First-principles data

In experiments on unstrained InS (Pnnm), the highest zone-centre phonon is 317.6 cm⁻¹ (single crystal, 300 K, Raman scattering). Calculations on indium monosulfide (InS) (C2/m) (same cell size and shape as InSe) with PBE+D3(BJ) (remark: without LO-TO splitting) yield a highest optical phonon frequency at Γ of 270 cm^-1.